First-principles data

Cu<sub>2</sub>CN<sub>2</sub> (No. 139)
functional: WC
lowest optical phonon at the zone centre (negative if imaginary): 37.13 cm⁻¹

Sn<sub>3</sub>La<sub>5</sub> (No. 193), (10-10) biaxial strain, ε = +2%
functional: GGA-PBEsol
density of states within about 0.4 eV of the Fermi level: 1.118 states/eV per atom
energy relative to the unstrained cell: 6.053 meV/atom
mean in-plane stress, positive in tension: 1.566 GPa

10H-SiC (P3m1)
functional: GGA-PBE
volume: 10 Å³/atom
observed: volume = 10.34 Å³/atom (diffraction)

GaMn<sub>2</sub>CrN (No. 123)
functional: rSCAN
remark: doubtful
net moment: 0.7 μB/atom